Simulation summary

NiPtV (space group Pmmm), ε_biax = -3% in the (001) plane | MACE-MPA-0 (machine-learned potential) | average volume per atom: 13 Å3/atom
B4N3P (space group Pmm2) | PBE+D3(BJ) | unit-cell parameter a: 2.671 Å | b-axis length: 6.589 Å | c: 4.726 Å | mass density: 2.320 g/cm^3 | avg. NN distance rNN: 1.513 Å
C5Ge3Nb2Si6 (space group P3m1) | rev-vdW-DF2 | formation energy: 0.1 eV/atom
Cu2InGaO4 (space group P-3m1) | DFT-PBEsol (remark: doubtful) | mean electronic dielectric constant ε∞: 5.820 | n_avg (long-wavelength limit, mean over directions): 2.412
HfO4Zr (space group P4/mmm), lattice fixed to that of ZrTiO4 | DFT (r2SCAN) | computed band gap Eg: 4.0 eV
Ge5Si3 (space group R3m), ε_biax = +3% in the (0001) plane | DFT (LDA) | εzz (z normal to the (0001) plane): -1.155 %
AlMg (space group P4/mmm) | DFT (r2SCAN) | C13: 40.69 GPa | C33: 108.1 GPa | C44: 37.54 GPa | Poisson's ratio (Voigt–Reuss–Hill average): 0.245 | vL (polycrystal): 6.988 km s⁻¹ | speed of sound (shear waves, polycrystal): 4.062 km s⁻¹
C2GeSi2 (space group R3m), ε_biax = +1.6% in the (0001) plane | DFT-PBEsol | unit-cell parameter a: 3.258 Å | c: 41.37 Å | mass density: 4.005 g/cm^3 | avg. NN distance rNN: 1.968 Å | shortest Si nearest-neighbour distance: 1.878 Å | longest Si bond length in the first coordination shell: 2.357 Å
CrBr3, sheet | DFT-PBE (remark: without LO-TO splitting) | highest-frequency Γ mode without LO–TO splitting: 294 cm-1
K2NiF4-type HfO4Sr2, ε_biax = -0.8% in the (100) plane | DFT-PBE | average volume per atom: 15 Å3/atom
O6Si2Sn (space group C222) | DFT (r2SCAN) | computed Eg (direct): 3.991 eV
CuInP4Sn2 (space group I-4) | PET-OMAD-S (machine-learned potential) (remark: without LO-TO splitting) | highest-frequency Γ mode without LO–TO splitting: 340 cm-1
MoSe2Te2W (space group Cm) | rev-vdW-DF2 | harmonic mean of the directional hole effective masses: 1.491 m_e
CdMg2Te6Zn3 (space group P3m1) | HSE06@PBE | computed band gap Eg: 1.9 eV
CdSe2Zn (space group P-4m2) | DFT (LDA) | harmonic mean of the directional hole effective masses: 0.132 m_e
Co6TaTi (space group P4/mmm), (100) plane strained biaxially by +4.5%, remaining dimensions unchanged | WC | total magnetic moment per atom: 0.6 μB per atom
Fe2LaO6Pb (space group R32) | PBEsol+U | density of states N(E) averaged over approximately EF ± 0.2 eV: 0.102 states/eV per atom | spin polarization near the Fermi level: 99.63 % | maximum local spin moment: 3.634 μB
C4CrMoW2 (space group Cm) | PET-OMat-S (machine-learned potential) | G_VRH: 239.5 GPa | modulus of elasticity (Hill average): 583.3 GPa | Γ-point frequency of the computational cell's topmost phonon branch: 772.4 cm-1 | energy difference ΔE with respect to the Pmm2 arrangement having 44% dissimilar-atom pairs: -1.463 meV atom⁻¹ | Poisson's ratio (Voigt–Reuss–Hill average): 0.218 | vL (polycrystal): 7.538 km s⁻¹
Ge2MgO6Sn3 (space group P4mm), lattice fixed to that of MgCd2Sn3O6 | rev-vdW-DF2 | CBM effective mass: 0.69 m_e
GeSiSn2 (space group P-4m2), P = 4.5 GPa | PBE+D3 | computed Eg (direct): 0.263 eV
Sc3Cr2Si3 (space group Cmcm) | DFT-PBE | unit-cell parameter a: 3.954 Å | b-axis length: 10.50 Å | c: 13.05 Å
AlCNi3 (space group Pm-3m), uniaxially strained by +4.5% along [110] | DFT-PBEsol | density of states N(E) averaged over approximately EF ± 0.2 eV: 0.429 states/eV per atom | strain energy Es: 10.36 meV atom⁻¹ | longitudinal stress in uniaxial tension (+) or compression (−): 7.235 GPa
Cr3Te4 (space group C2/m), (010) plane strained biaxially by -3%, remaining dimensions unchanged | DFT-PBE | density of states N(E) averaged over approximately EF ± 0.2 eV: 0.415 states/eV per atom | spin polarization near the Fermi level: 49.21 % | maximum local spin moment: 3.209 μB | strain energy Es: 16.37 meV atom⁻¹ | average of the two in-plane principal stresses (tension taken as positive): -3.677 GPa; vs expt.: unstrained Cr3Te4 (monoclinic, C2/m): ordered moment = 2.68 μB (single crystal, for Cr, 3 K, field-dependent magnetization M(H))
MgNbSc2 (space group Pmm2), P = 8 GPa | DFT-PBEsol | average volume per atom: 19 Å3/atom